CrTiAs₂ (Pmc2₁), in the TiMoAs₂ lattice
functional: r2SCAN
computed band gap: 0.0 eV

zinc-blende ZnSe (F-43m)
functional: PBEsol
density: 5.348 g/cm³
mean distance to the nearest neighbour: 2.442 Å
lattice constant a: 5.639 Å
mean distance from the Zn site to its 4 nearest neighbours: 2.442 Å
expt.: density = 5.28 g/cm³ (sphalerite), a = 5.667 Å (zinc blende, 300 K)

AgF₂H (R-3m)
functional: SevenNet-0 (machine-learned potential)
lowest optical phonon at the zone centre (negative if imaginary): 105.1 cm⁻¹

NbS₂ (I4₁/a)
functional: r2SCAN
remark: without LO-TO splitting
highest zone-center phonon frequency: 454 cm⁻¹
expt.: NbS2 (3-layer polytype, R3m): highest zone-centre phonon = 450 cm⁻¹ (Raman spectroscopy)

CuSbS (Pmn2₁)
functional: MACE-MPA-0 (machine-learned potential)
remark: without LO-TO splitting
highest zone-center phonon frequency: 269 cm⁻¹

Zn₂Be₂STe₃ (R3m)
functional: r2SCAN
hole mass (harmonic mean over directions): 0.324 m_e
shear modulus (Hill average): 34.73 GPa
Young's modulus (Hill average): 87.20 GPa
elastic constant C11: 109.7 GPa
elastic constant C12: 34.29 GPa

TlHF₂ (P6₃/mmc)
functional: SevenNet-0 (machine-learned potential)
elastic constant C44: 1.98 GPa
Poisson's ratio (Hill average): 0.410
longitudinal speed of sound in a polycrystal: 2.225 km/s
transverse speed of sound in a polycrystal: 0.869 km/s
elastic Debye temperature: 108.1 K

Sr2ScAuS6 (Fm-3m)
functional: HSE06
remark: doubtful: it includes the strain energy of another functional's geometry
formation energy: -1.0 eV per atom